- L12 Pd3Sn: TM volume 16 Å³ per atom [experimental value: volume 15.61 Å³/atom (diffraction)]
- In2O3 (R-3, rhombohedral): r2SCAN meta-GGA volume 13 Å³ per atom [experimental value: In2O3 (R-3c): volume 12.61 Å³/atom (diffraction)]